Calculated properties

formula & symmetry & theory & remark & result & expt. \\
\hline
BaCoO$_{2}$ & P4/nmm & DFT-PBEsol & not the ground state & net magnetization 0.67 Bohr magnetons per atom & - \\
WIr7 & Fm-3m & DFT-r2SCAN & - & density 22.01 g/cm3; mean nearest-neighbour (NN) spacing 2.732 Å; lattice constant a 7.728 Å; average distance from the Ir site to its 12 nearest neighbors 2.732 Å & - \\
GaAl3N4 & C2/m & DFT-PBEsol & - & computed direct band gap 3.404 eV & Al0.75Ga0.25N (alloy, wurtzite, P63mc): band gap 5.25 eV (film, 300 K, deep-UV photoluminescence) \\
AgCuAlInS$_{4}$ & I$\bar{4}$ & DFT-PBEsol & - & cell volume per atom 20.7 Å^3/atom & - \\